Formula, Symmetry, Functional, Remark, Result, experiment
monoclinic Fe2Ga(AsO4)3, C2, HSE06, -, largest atomic moment 3.87 μB; magnetisation 0.00 T; lead of parallel spins over the best other order -7 meV per magnetic atom, -
triclinic Ba7MgIr8F48, P1, r²SCAN, the magnetic order is undecided, largest atomic moment 0.51 μB; magnetisation 0.10 T; lead of parallel spins over the best other order 0.0 meV per magnetic atom, -
TcB6O12, P-1, r2SCAN+rVV10, the magnetic order is undecided, largest atomic moment 0.54 μB; magnetisation 0.06 T; lead of parallel spins over the best other order 1 meV per magnetic atom, -
Co8WO4(SO4)7, Cmm2, r2SCAN+U, -, largest atomic moment 2.62 μB; magnetisation 0.00 T; lead of parallel spins over the best other order -6 meV per magnetic atom, -
Co3Ge2, Pnma, r²SCAN, -, largest atomic moment 1.34 μB; magnetisation 0.00 T; size of the spin polarisation at Fermi level 0.00 %; lead of parallel spins over the best other order -46 meV per magnetic atom, -
orthorhombic Mn2FeRh2Pd2Pb, Pmmn, r²SCAN, -, largest atomic moment 4.10 μB; magnetisation 0.00 T; size of the spin polarisation at Fermi level 0.00 %; lead of parallel spins over the best other order -8 meV per magnetic atom, -
orthorhombic Co2Ge3TaO12, Cmm2, r2SCAN+U, -, largest atomic moment 0.92 μB; magnetisation 0.00 T; lead of parallel spins over the best other order -3 meV per magnetic atom, -
triclinic Mn15Si8O32, P1, r2SCAN+U, the magnetic order is undecided, largest atomic moment 4.26 μB; magnetisation 0.42 T; lead of parallel spins over the best other order -12 meV per magnetic atom, -
NiTa2O6, P42/mnm, r²SCAN, -, largest atomic moment 1.66 μB; magnetisation 0.00 T; lead of parallel spins over the best other order -7 meV per magnetic atom, "ordered moment = 1.6 μB (for Ni, 1.5 K, neutron powder diffraction)"
tetragonal ReTe3, I4mm, r2SCAN+rVV10, -, largest atomic moment 0.45 μB; magnetisation 0.00 T; size of the spin polarisation at Fermi level 0.00 %; lead of parallel spins over the best other order -23 meV per magnetic atom, -
rhombohedral Ti4Co7Si4, R3m, r²SCAN, the magnetic order is undecided, largest atomic moment 1.16 μB; magnetisation 0.32 T; size of the spin polarisation at Fermi level 100 %; lead of parallel spins over the best other order 0.0 meV per magnetic atom, -
BaTaN2, P4/nmm, r²SCAN, the magnetic order is undecided, largest atomic moment 0.09 μB; magnetisation 0.07 T; size of the spin polarisation at Fermi level 35 %, -